Calculated properties

Task: estimate the SevenNet-0 (machine-learned potential) result for tetragonal Ga2Sc3N5 (I4/mmm).
Answer: volume 10.9 Å³/atom

Task: estimate the PET-OMat-S+D3(BJ) (machine-learned potential) result for triclinic W2MoSe3STe2 (P1) (Cm order with 42% unlike pairs).
Answer: volume 20.9 Å³/atom

Q: What does vdW-DF-cx give for LiO3 (Imm2)?
A: The volume is 9.5 Å³/atom.
As measured, it has a volume of 9.78 Å³/atom (diffraction).

Q: What does rVV10 give for cubic CSe2 (Pa-3)?
A: The volume is 28.9 Å³/atom.

Q: What does PET-OMat-S (machine-learned potential) give for cubic MgHf3N (Pm-3m)?
A: The volume is 17.8 Å³/atom.

Task: estimate the SevenNet-0 (machine-learned potential) result for K2SrZn2Se3S (P1).
Answer: volume 28.8 Å³/atom

Q: What does HSE give for rhombohedral SrBi2TiO6 (R3) (at 12 GPa)?
A: The volume is 13.2 Å³/atom.

Task: estimate the r²SCAN+D3(BJ) result for C6H8N10O10 (P-1) (-0.5% biaxial strain in the (001) plane).
Answer: volume 9.8 Å³/atom
As measured, unstrained C6H8N10O10 (P-1) has a volume of 10.11 Å³/atom (173 K, diffraction).

Task: estimate the GGA-PBEsol result for orthorhombic InGaSSe (Pmn21) (+1% biaxial strain in the (001) plane) (remark: doubtful: it relaxed to a cell whose proportions differ from the given one's by over 8%).
Answer: volume 22.9 Å³/atom

Task: estimate the rev-vdW-DF2 result for trigonal Mo2Se (P-3m1).
Answer: volume 16.5 Å³/atom

Q: What does GGA-PBEsol give for rhombohedral BiFeO3 (R3c) (-2% biaxial strain in the (11-20) plane)?
A: The volume is 11.8 Å³/atom.
Experiment gives unstrained BiFeO3 (R3c) a volume of 12.48 Å³/atom (diffraction).

Q: What does GGA-PBEsol give for orthorhombic CaNi2Pd2Al6 (Amm2)?
A: The volume is 15.5 Å³/atom.

Task: estimate the rVV10 result for triclinic Ti2Pt2S6TeSe (P1).
Answer: volume 20.9 Å³/atom

Task: estimate the GGA-PBE result for orthorhombic Tb3Co2Ga5Si4 (Immm).
Answer: volume 16.9 Å³/atom

Q: What does rigid-ion Morse (force field) give for triclinic SnSiGeO6 (P1) (+1.6% biaxial strain in the (010) plane)?
A: The volume is 16.6 Å³/atom.

Task: estimate the GGA-PBEsol result for tetragonal V3NbCo2 (P4/mmm).
Answer: volume 12.8 Å³/atom

Q: What does GGA-PBEsol give for orthorhombic Ta7V (Pmmm) (-1.6% biaxial strain in the (100) plane)?
A: The volume is 16.9 Å³/atom.

Task: estimate the SevenNet-l3i5 (machine-learned potential) result for rhombohedral HfTiC (R3m).
Answer: volume 15.3 Å³/atom

Task: estimate the DFT-LDA result for Co3Ge2S2 (R-3m).
Answer: volume 12.9 Å³/atom

Q: What does r²SCAN give for rhombohedral KLaIn2Cl6 (R3)?
A: The volume is 34.5 Å³/atom.

Q: What does r²SCAN give for tetragonal K2TlNbO4 (I-42m)?
A: The volume is 20.1 Å³/atom.

Task: estimate the MACE-MPA-0 (machine-learned potential) result for orthorhombic BaNiO2 (Cmcm) (+0.8% biaxial strain in the (100) plane).
Answer: volume 16.8 Å³/atom
Measurements on unstrained BaNiO2 (Cmcm) find a volume of 15.58 Å³/atom (diffraction).

Q: What does GGA-PBEsol give for cubic HfRu3C (Pm-3m) (+0.8% biaxial strain in the (110) plane)?
A: The volume is 13.3 Å³/atom.

Task: estimate the SevenNet-0 (machine-learned potential) result for monoclinic CoCuInSb (P2/m).
Answer: volume 18.1 Å³/atom

Task: estimate the DFT-LDA result for tetragonal Mg4TaAg5 (P4/mmm).
Answer: volume 16.7 Å³/atom

Task: estimate the GGA-PBEsol result for MoFeIr2 (P4/mmm) (-1.2% uniaxial strain along [001]).
Answer: volume 13.2 Å³/atom

Task: estimate the CHGNet 0.3.0 (machine-learned potential) result for vacancy-ordered double perovskite Cs2TeI6.
Answer: volume 48.0 Å³/atom

Task: estimate the GGA-PBEsol result for Ru2PdNi3GeSi2 (Ama2) (at 3 GPa).
Answer: volume 12.1 Å³/atom

Task: estimate the PET-OMat-S (machine-learned potential) result for PdMnO2 (R-3m).
Answer: volume 12.3 Å³/atom

Task: estimate the HSE result for OsRuRh8 (P2/m).
Answer: volume 13.5 Å³/atom

Q: What does PET-OMat-S (machine-learned potential) give for orthorhombic NiPt2Cu5 (Pmmm)?
A: The volume is 12.8 Å³/atom.

Q: What does EAM (force field) give for cubic Pt7Pb (Fm-3m)?
A: The volume is 16.6 Å³/atom.